Simulation summary

PBE+D3(BJ) gives trigonal SnHfNb2S8 [P3m1, no. 156] a density of states within about 0.4 eV of the Fermi level of 0.329 states/eV per atom. PET-MAD-S 1.6 (machine-learned potential) gives rhombohedral ordered In0.4Ga0.4Al0.2As [R3m, no. 160] a formation energy of -0.4 eV per atom. DFT-PBE predicts that tetragonal NbWC2 [P4/mmm, no. 123] has a density of states within about 0.2 eV of the Fermi level of 0.404 states/eV per atom and a mean Fermi velocity of 8.149 10⁵ m/s. DFT (LDA) predicts that the (001) surface of Ni2GeSi [P21] (9.1 Å film) has a mean distance to the nearest neighbour of 2.272 Å, a distance between the film's outermost nuclei of 8.429 Å and a shortest distance between two atoms of 2.172 Å. r2SCAN+D3(BJ) gives P substituting for S (next to 3 Ti) in TiMoS4 [P-6m2] (1 in 16) a density of states within about 0.4 eV of the Fermi level of 0.176 states/eV per atom. HSE06@PBE gives a freestanding sheet of orthorhombic Sn3ZnO4 [Pmm2, no. 25] (2L) a computed smallest direct gap of 2.278 eV. DFT-PBE predicts that the (100) surface of TlGaSe2 [I4/mcm] (15.6 Å film) (remark: doubtful: it includes the strain energy of another functional's geometry) has a surface energy of 0.1 J/m². SevenNet-l3i5 (machine-learned potential) gives the (11-20) trigonal ordered Ga0.5Al0.5N surface [P3m1, no. 156] (9.5 Å slab) a surface energy of 1.9 J/m². PET-OMat-S (machine-learned potential) predicts that tetragonal ordered Sc0.8In0.2N [I4/mmm, no. 139] has a bulk modulus of 184 GPa. optB88-vdW gives trigonal LiInTe2 (lithium indium ditelluride) [P3m1, no. 156] a computed gap between filled and empty levels of 0.000 eV. DFT-PBE gives trigonal ordered W0.25Mo0.75S1.5Se0.5 [P3m1, no. 156] a computed widest gap near the Fermi level of 0.249 eV and a computed gap between filled and empty levels of 0.249 eV. SevenNet-0 (machine-learned potential) gives the (11-20) trigonal ordered In0.5Ga0.25Al0.25N surface [P3m1, no. 156] (8.4 Å slab) a surface energy of 1.1 J/m². LAK predicts that monoclinic Ga5N2PSbAs [Cm, no. 8] (remark: doubtful: it includes the strain energy of another functional's geometry) has an energy of mixing from Ga5N2PAs2 and Ga5N2PSb2 in the Cm structure of -0.455 meV/atom. HSE06@PBE predicts that the (010) monoclinic zirconium oxide surface (5.2 Å slab) has a computed band gap of 3.6 eV. When bulk ZrO2 (monoclinic, P21/c) is measured, the band gap is 5.83 eV (direct). DFT-PBEsol predicts that the (100) tetragonal HfVNiSi2 surface [I-4m2, no. 119] (7.5 Å slab) has a density of states within about 0.2 eV of the Fermi level of 0.949 states/eV per atom. DFT-PBEsol gives PtSnSe [P213] (remark: doubtful: it includes the strain energy of another functional's geometry) a formation energy of -0.6 eV per atom. r2SCAN+D3(BJ) gives 4H-tin(IV) sulfide a computed band gap of 1.4 eV. Experiment gives it a band gap of 2.22 eV (4-layer polytype, optical absorption). PBE+D3(BJ) gives the (100) surface of SnSiO4 [I-4] (5.3 Å film) a computed smallest direct gap of 2.501 eV. DFT-r2SCAN predicts that the (010) monoclinic ordered Ga0.6Al0.4P0.8As0.2 surface [Cm, no. 8] (5.8 Å slab) has an electron affinity of 5.0 eV. rVV10 predicts that a freestanding sheet of monoclinic VCrP2Se8 [C2, no. 5] (layer count 1) has a work function of 5.2 eV. DFT-PBE predicts that monoclinic HfZr4C2N3 [Cm, no. 8] has a density of states within about 0.4 eV of the Fermi level of 0.260 states/eV per atom. PBE+U+D3 predicts that Cu_Mg (site 1 of 3) in monoclinic Mg5Zn2O7 [C2/m, no. 12] (doped with 10% copper) has a net spin moment of the cell of 1 μB and a largest spin moment on one atom of 0.668 μB. DFT (LDA) predicts that the (10-10) WZ indium(III) phosphide surface (10.7 Å slab) has a surface energy of 0.7 J/m². When InP (F-43m) is measured, the surface energy is 0.86 J/m² (single crystal, (110) face, indentation bend fracture). DFT-PBEsol gives orthorhombic Li4AgCl3Br2 [Immm, no. 71] a static dielectric constant of 21. DFT-PBE predicts that the (10-10) trigonal TiFeS2 surface [P-3m1, no. 164] (8.7 Å slab) has a mean distance to the nearest neighbour of 2.346 Å, a distance between the film's outermost nuclei of 7.763 Å and a shortest distance between two atoms of 2.255 Å. DFT-PBE gives rhombohedral PtAgCu3 [R3m, no. 160] a lattice constant a of 2.735 Å and a lattice constant c of 32.52 Å. DFT-PBE gives monoclinic Fe2CoPt2MnNi2 [C2/m, no. 12] a formation energy of -0.1 eV per atom. DFT-PBEsol predicts that orthorhombic In5GaAs6 [Amm2, no. 38] has a lattice constant a of 16.59 Å, a lattice constant b of 5.595 Å and a lattice constant c of 5.744 Å. SevenNet-l3i5 (machine-learned potential) predicts that rhombohedral TlBiSeTe [R3m, no. 160] has a formation energy of -0.4 eV per atom. DFT-r2SCAN gives V_Li⁰ in rhombohedral Li2CdMn3O8 [R-3m, no. 166] (supercell size: 28 atoms) a net spin moment of the cell of 17 μB and a largest spin moment on one atom of 2.585 μB. DFT-PBE gives the (010) monoclinic Ta5NbC6 surface [C2/m, no. 12] (9.5 Å slab) a mean distance to the nearest neighbour of 2.172 Å, a distance between the film's outermost nuclei of 7.948 Å and a shortest distance between two atoms of 2.102 Å. HSE06@PBE gives Bi2O3 [R-3c] a computed band gap of 3.2 eV. Measurements on Bi2O3 (α) find a band gap of 2.85 eV (indirect).